First-principles data

[WC] Al7As2Sb5 (R3m) (remark: doubtful: it includes the strain energy of another functional's geometry): formation energy = -0.2 eV per atom
[DFT-PBEsol] LaAlGe (I41md): density of states within about 0.2 eV of the Fermi level = 0.184 states/eV per atom, shear modulus (Hill average) = 52.80 GPa, Young's modulus (Hill average) = 129.5 GPa, elastic constant C11 = 115.0 GPa, elastic constant C12 = 55.54 GPa, elastic constant C13 = 51.65 GPa
[hybrid DFT (HSE06)] HfSr2Se4 (I4/mmm), fixed Ba2HfSe4 cell: calculated band gap = 1.1 eV
[optB86b-vdW] Ga2S2Te (R3m) (remark: doubtful: it includes the strain energy of another functional's geometry): formation energy = -0.5 eV per atom
[DFT (LDA)] ZnMgS2 (P-4m2): volume = 20 Å³ per atom
[r2SCAN+rVV10] Hf3SSe5 (P3m1) (remark: without LO-TO splitting): highest zone-center phonon frequency = 305 cm⁻¹
[hybrid DFT (HSE06)] Ga2TaBiO8 (Cmmm): calculated smallest direct gap = 1.762 eV
[DFT (r2SCAN)] AlGa2As3 (I-4m2), under 1 GPa pressure: change in volume = -1.301 %
[MACE-MPA-0 (machine-learned potential)] SrNi2Si2N (I4/mmm), +3% uniaxial strain along [100], other dimensions held (remark: without LO-TO splitting): highest zone-center phonon frequency = 687 cm⁻¹
[r2SCAN+D3(BJ)-ATM] Nb2SrO6 (C2/m): volume = 15 Å³ per atom [experiment: Nb2SrO6 (P21/c): volume = 13.18 Å³/atom (diffraction)]
[DFT (r2SCAN)] Ag3AlGa2O6 (C2/m) (remark: doubtful): hole mass (harmonic mean over directions) = 0.758 m_e
[hybrid DFT (HSE06)] CsLiAg2Te2 (P-3m1): formation energy = -0.7 eV per atom
[DFT-PBEsol] AgInTe2 (C2/m): lattice constant a = 7.264 Å, lattice constant b = 4.219 Å, lattice constant c = 7.220 Å, density = 7.615 g/cm³, mean distance to the nearest neighbour = 2.935 Å, mean distance from Te to its 6 nearest neighbours = 2.966 Å [experiment: AgInTe2 (chalcopyrite, I-42d): density = 6.05 g/cm³ (298 K)]
[hybrid DFT (HSE06)] ZnNbTa (P4/nmm): volume = 17 Å³ per atom
[PET-OMAD-S (machine-learned potential)] PtS2 (Fd-3m) (remark: without LO-TO splitting): highest zone-center phonon frequency = 337 cm⁻¹ [experiment: PtS2 (P-3m1): highest zone-centre phonon = 343 cm⁻¹ (film, Raman)]
[HSEsol] Pt2Ti2Ca (I4/mmm): calculated band gap = 0.0 eV
[DFT-PBEsol] W2Nb (Cmme): resistivity at 300 K = 7 μΩ cm
[r2SCAN+D3(BJ)] Ti2HfS6 (R-3), fixed HfZr2S6 cell (remark: doubtful: the cells may differ in a second way, such as a distortion that only some of them made, so their differences needn't come from the stated change): calculated smallest direct gap = 0.965 eV
[DFT (r2SCAN)] Nb6IrRh (Pm-3): density of states within about 0.4 eV of the Fermi level = 0.746 states/eV per atom, shear modulus (Hill average) = 102.8 GPa, Young's modulus (Hill average) = 267.7 GPa, highest zone-centre vibration of the computed cell = 302.9 cm⁻¹, energy of mixing from Nb3Rh and Nb3Ir in the Pm-3n structure = 0.450 meV/atom, Poisson's ratio (Hill average) = 0.302
[DFT (r2SCAN)] MgBaAsH (P4/nmm): calculated smallest direct gap = 1.855 eV
[DFT-PBEsol] LaCoNiP2 (I-4m2): density of states within about 0.2 eV of the Fermi level = 0.881 states/eV per atom, spin polarisation near the Fermi level = -28.22 %, shear modulus (Hill average) = 45.83 GPa, Young's modulus (Hill average) = 121.4 GPa, elastic constant C11 = 240.3 GPa, elastic constant C12 = 61.45 GPa
[DFT-PBEsol] Ge3Si7 (Imm2): bulk modulus = 86 GPa
[hybrid DFT (HSE06)] WZnAl2 (I-4m2), +2% biaxial strain in the (001) plane, other dimensions held (remark: without LO-TO splitting): highest zone-center phonon frequency = 327 cm⁻¹
[DFT (r2SCAN)] Sn5S2Se2Te (R3m), +1.2% biaxial strain in the (10-10) plane: strain normal to the (10-10) plane = -0.942 %